DFT results

[PET-OMat-S+D3(BJ) (machine-learned potential)] PbMgN2 [R-3m] (remark: without LO-TO splitting): highest zone-center phonon = 489 cm⁻¹
[DFT (PBE)] ordered Sn0.5Ge0.5S [P4/mmm] (remark: without LO-TO splitting): highest zone-center phonon = 155 cm⁻¹
[DFT (PBE)] PtP2 (platinum diphosphide) [C2/c] (remark: without LO-TO splitting): highest zone-center phonon = 475 cm⁻¹
[bond-order (force field)] zinc-blende GaAs [F-43m], -3% biaxial strain in the (001) plane (remark: without LO-TO splitting): highest zone-center phonon = 318 cm⁻¹; vs measured: unstrained GaAs (F-43m): highest zone-centre phonon 268.2 cm⁻¹ (far-infrared ellipsometry)
[DFT (PBE)] Pb6S3SeTe2 [C2/m] (remark: without LO-TO splitting): highest zone-center phonon = 178 cm⁻¹
[MACE-MPA-0 (machine-learned potential)] RuCoSi4 [R-3m] (remark: without LO-TO splitting): highest zone-center phonon = 334 cm⁻¹
[MACE-MPA-0+D3(BJ) (machine-learned potential)] Sb2SSeTe [R3m], -0.75% biaxial strain in the (0001) plane (remark: without LO-TO splitting): highest zone-center phonon = 240 cm⁻¹
[DFT-LDA] zinc-blende Sn0.5Ge0.5 (remark: without LO-TO splitting): highest zone-center phonon = 231 cm⁻¹
[CHGNet 0.3.0+D3(BJ) (machine-learned potential)] t-hafnium(IV) oxide (remark: without LO-TO splitting): highest zone-center phonon = 636 cm⁻¹; vs measured: HfO2 (P21/c): highest zone-centre phonon 773 cm⁻¹ (Raman scattering)
[DFT (PBEsol)] orthorhombic zinc monoantimonide [Pbca], -1% uniaxial strain along [100] (remark: without LO-TO splitting): highest zone-center phonon = 202 cm⁻¹; vs measured: unstrained ZnSb (orthorhombic, Pbca): highest zone-centre phonon 195 cm⁻¹ (single crystal, infrared reflectivity)
[PBE+D3(BJ)] Ga2TeSe [P-6m2], at 4 GPa (remark: without LO-TO splitting): highest zone-center phonon = 318 cm⁻¹
[GFN1-xTB (tight binding)] wurtzite aluminium arsenide, +3% biaxial strain in the (0001) plane, other dimensions held (remark: without LO-TO splitting): highest zone-center phonon = 321 cm⁻¹; vs measured: unstrained AlAs (zinc blende, F-43m): highest zone-centre phonon 363 cm⁻¹ (Raman)
[PET-OMat-S (machine-learned potential)] SnTi3 [Pm-3m] (remark: without LO-TO splitting): highest zone-center phonon = 231 cm⁻¹
[vdW-DF] cubic perovskite rubidium magnesium trifluoride [Pm-3m] (remark: without LO-TO splitting): highest zone-center phonon = 378 cm⁻¹
[optB88-vdW] Si2CGe [Pmm2] (remark: without LO-TO splitting): highest zone-center phonon = 588 cm⁻¹
[SevenNet-0 (machine-learned potential)] cubic spinel Mn3O4 [Fd-3m] (remark: without LO-TO splitting): highest zone-center phonon = 472 cm⁻¹; vs measured: Mn3O4 (tetragonal spinel, I41/amd): highest zone-centre phonon 660 cm⁻¹ (single crystal, 300 K, Raman scattering)
[vdW-DF-C09] AgAsCl4 [P-1] (remark: without LO-TO splitting): highest zone-center phonon = 264 cm⁻¹
[rigid-ion Morse (force field)] ordered Mg0.2Zn0.8O [R3m] (remark: without LO-TO splitting): highest zone-center phonon = 698 cm⁻¹
[PET-OMat-S (machine-learned potential)] AlCu3Pd3Fe [P-4m2] (remark: without LO-TO splitting): highest zone-center phonon = 280 cm⁻¹
[MACE-MPA-0 (machine-learned potential)] FeIr2Ni4Ge [P4/mmm] (remark: without LO-TO splitting): highest zone-center phonon = 240 cm⁻¹
[SevenNet-0 (machine-learned potential)] ordered SnS0.5Se0.5 [P3m1], on the lattice of Pb2SSe (remark: without LO-TO splitting): highest zone-center phonon = 174 cm⁻¹
[RPBE] YbTe [Fm-3m] (remark: without LO-TO splitting): highest zone-center phonon = 107 cm⁻¹; vs measured: zone-centre TO phonon 98 cm⁻¹ (IR)
[MACE-MPA-0 (machine-learned potential)] TaCo6Ge6 [P6/mmm] (remark: without LO-TO splitting): highest zone-center phonon = 339 cm⁻¹
[DFT (PBEsol)] CdBaAsF [P4/nmm], +3% uniaxial strain along [001] (remark: without LO-TO splitting): highest zone-center phonon = 248 cm⁻¹
[DFT (PBEsol)] In2PAs [P3m1], -0.5% uniaxial strain along [0001] (remark: without LO-TO splitting): highest zone-center phonon = 303 cm⁻¹
[MACE-MPA-0 (machine-learned potential)] Sc2InN3 [P-3m1], on the lattice of YSc2N3 (remark: without LO-TO splitting): highest zone-center phonon = 545 cm⁻¹
[SevenNet-0 (machine-learned potential)] SnCO4 [C2/m] (remark: without LO-TO splitting): highest zone-center phonon = 1078 cm⁻¹
[r2SCAN meta-GGA] ordered Ga0.8Al0.2N [I-4m2] (remark: without LO-TO splitting): highest zone-center phonon = 783 cm⁻¹
[SevenNet-0 (machine-learned potential)] Al4AgCoRu2 [R-3m] (remark: without LO-TO splitting): highest zone-center phonon = 312 cm⁻¹
[DFT (PBE)] cubic aluminium nitride [F-43m] (remark: without LO-TO splitting): highest zone-center phonon = 637 cm⁻¹; vs measured: AlN (F-43m): highest zone-centre phonon 646 cm⁻¹ (film, infrared spectroscopic ellipsometry)
[DFT (PBEsol)] KLaSn2O6 [P4/mmm] (remark: without LO-TO splitting): highest zone-center phonon = 732 cm⁻¹
[PET-OMat-S (machine-learned potential)] NbCsNaSe2 [P3m1] (remark: without LO-TO splitting): highest zone-center phonon = 238 cm⁻¹